## rock-salt CaS in Fm-3m
r2SCAN results
volume: 23 Å3/atom
experiment: volume 23.03 Å³/atom (diffraction)

## NiAs-type IrSn, -1.6% isotropic strain within the (0001) plane
PBE results
volume: 19 Å3/atom
experiment: unstrained IrSn (P63/mmc): volume 19.05 Å³/atom (diffraction)

## SrMg2N2 in P-3m1
PET-MAD-S 1.6 (machine-learned potential) results
volume: 14 Å3/atom

## orthorhombic MoTiGe₂Si₂ in F222
PBEsol results
formation energy per atom: -0.5 eV/atom